Calculations on Al$_2$Ga$_3$Zr$_3$ [Pmmm, #47] with DFT (PBEsol) (remark: without LO-TO splitting) yield a top optical phonon of 312 cm-1.

Calculations on moganite (silicon dioxide) (under uniaxial strain of -1.5% in the [100] direction) with r2SCAN meta-GGA yield a computed smallest direct gap of 6.803 eV. As measured, unstrained SiO2 (P42/mnm) has an optical gap of 8.75 eV (single crystal, 290 K, optical absorption threshold).